{"formula": "Sr₂ZnO₃", "sg": "#71", "xc": "r2SCAN", "V/N [Å³/atom]": 14.9}
{"formula": "Zr₂Au₂N", "sg": "#164", "xc": "r2SCAN", "modulus of rigidity [GPa]": 44, "modulus of elasticity [GPa]": 120}
{"formula": "TiAl₁₂", "sg": "#87", "xc": "r2SCAN", "modulus of rigidity [GPa]": 46, "modulus of elasticity [GPa]": 119}
{"formula": "Zn₁₀Ti₁₉O₄₈", "sg": "#1", "xc": "HSE06", "magnetic moment [μ_B/atom]": 0.00}
{"formula": "pyrochlore Ho₂Ge₂O₇", "case": "(111) surface", "xc": "r2SCAN", "remark": "may be polar", "specific surface energy [J/m^2]": 1.82}
{"formula": "Sc₃B₄Cl", "sg": "#187", "xc": "r2SCAN", "area-weighted mean surface energy from the Wulff construction [J/m^2]": 1.08, "fraction of the Wulff shape covered by the predominant {hkl} family [%]": 58, "equilibrium morphology flatness": 3.1, "elongation of the equilibrium morphology": 1, "equilibrium crystal shape (ECS) sphericity Ψ": 0.76, "formation energy E_f of 5 nm NPs [eV/atom]": -0.960}
{"formula": "Cs2C2O4", "sg": "P21/c", "case": "(010) surface", "xc": "r2SCAN+rVV10", "E_vac − E_VBM [eV]": 4.37}
{"formula": "Gd4IrTe3", "sg": "I-43m", "case": "(211) surface", "xc": "r2SCAN+rVV10", "specific surface energy [J/m^2]": 1.01}
{"formula": "Cs₁₆Li₁₆Co₇BO₃₂", "sg": "#1", "xc": "r2SCAN+U", "remark": "the magnetic order is undecided", "largest site-resolved magnetic moment [μ_B]": 2.96, "magnetisation μ0M [T]": 0.04, "ferromagnetic stabilization energy relative to the lowest competing magnetic order [meV per magnetic atom]": -5}
{"formula": "CaGeO₃", "sg": "#148", "xc": "r2SCAN", "modulus of rigidity [GPa]": 71, "modulus of elasticity [GPa]": 185, "lab value": "CaGeO3 (Pnma): shear modulus 109.5 GPa (ultrasonic interferometry with synchrotron X-rays)"}
{"formula": "Hf₄ReMnIr₂", "sg": "#166", "xc": "r2SCAN", "modulus of rigidity [GPa]": 109, "modulus of elasticity [GPa]": 280}
{"formula": "YPd₄Cu₆Au₂", "sg": "#71", "case": "(001) surface", "xc": "RPBE", "DFT (RPBE) adsorption energy for H* [eV]": -0.40, "ΔE_OH* (RPBE) [eV]": -0.54, "RPBE adsorption energy of H relative to that of OH [eV]": 0.14}
{"formula": "ordered Ta₀.₈Nb₀.₂Re", "sg": "#139", "xc": "r2SCAN", "incompressibility [GPa]": 293}
{"formula": "Zr₃₂N₄₃", "sg": "#2", "xc": "r2SCAN", "V/N [Å³/atom]": 13.7}
{"formula": "Sc₂CSb", "sg": "#166", "xc": "r2SCAN", "V/N [Å³/atom]": 18.1}
{"formula": "ordered Mg₀.₅Cd₀.₅Te", "sg": "#33", "case": "carriers: holes", "xc": "HSE06 with spin-orbit coupling where it matters, at 300 K", "m*_DOS,h (HSE06) [m_e]": 0.85}
{"formula": "Hf₆Sn₂C", "sg": "#225", "xc": "PBEsol", "magnetic moment [μ_B/atom]": 0.00}
{"formula": "LaThB₄C₂", "sg": "#166", "xc": "r2SCAN", "modulus of rigidity [GPa]": 118, "modulus of elasticity [GPa]": 284}
{"formula": "RbCuC₂", "sg": "#123", "xc": "r2SCAN", "V/N [Å³/atom]": 24.9, "lab value": "volume 24.47 Å³/atom (diffraction)"}
{"formula": "NiAl₄GeO₉", "sg": "#2", "case": "(2̄11) surface", "xc": "r2SCAN+U", "specific surface energy [J/m^2]": 1.67}
{"formula": "BaSrHf2Pd4", "sg": "P4/mmm", "xc": "PBEsol", "mass density [g/cm³]": 9.67, "energy relative to the most stable decomposition products [meV per atom]": 76, "Fermi-level density of states [per eV per atom]": 0.62}
{"formula": "RaTiN2", "sg": "P21/c", "xc": "HSE06", "theoretical direct band gap [eV]": 2.58, "theoretical band gap with SOC [eV]": 2.58}
{"formula": "ScCo₇Ga₁₆", "sg": "#139", "xc": "r2SCAN", "mass density [g/cm³]": 6.96, "energy relative to the most stable decomposition products [meV per atom]": 101, "cohesive energy per atom [eV/atom]": 3.61, "Fermi-level density of states [per eV per atom]": 0.37}
{"formula": "GdGe₃₉AsSe₃₂S₇", "sg": "#1", "xc": "r2SCAN", "energy relative to the most stable decomposition products [meV per atom]": 97}
{"formula": "Zr₂N", "sg": "#123", "case": "(001) surface", "xc": "r2SCAN", "specific surface energy [J/m^2]": 1.79}
{"formula": "Ba₃FeNb₃₂O₅₆", "sg": "#1", "xc": "r2SCAN", "remark": "the magnetic order is undecided", "largest site-resolved magnetic moment [μ_B]": 3.22, "magnetisation μ0M [T]": 0.04}
{"formula": "TlCuZn₁₂S₁₄", "sg": "#1", "xc": "r2SCANh", "theoretical band gap with SOC [eV]": 1.77, "mass density [g/cm³]": 4.47, "energy relative to the most stable decomposition products [meV per atom]": 12}
{"formula": "NaAl₃Ge", "sg": "#129", "xc": "r2SCAN+rVV10", "magnetic moment [μ_B/atom]": 0.00}
{"formula": "LiMo₃Re₃Te₈", "sg": "#146", "xc": "r2SCAN+rVV10", "mass density [g/cm³]": 8.56, "energy relative to the most stable decomposition products [meV per atom]": 38, "cohesive energy per atom [eV/atom]": 4.54}
{"formula": "ordered Ge₀.₀₅Si₀.₉₅C", "sg": "#156", "xc": "r2SCAN+rVV10", "enthalpy of formation [eV/atom]": -0.29}
{"formula": "Cu₁₆MgGa₆ZrB₈S₃₂", "sg": "#81", "xc": "r2SCANh", "V/N [Å³/atom]": 16.5}
{"formula": "Mg2Sc2Zr6C3N7", "sg": "P-3m1", "xc": "r2SCAN", "modulus of rigidity [GPa]": 114, "modulus of elasticity [GPa]": 288}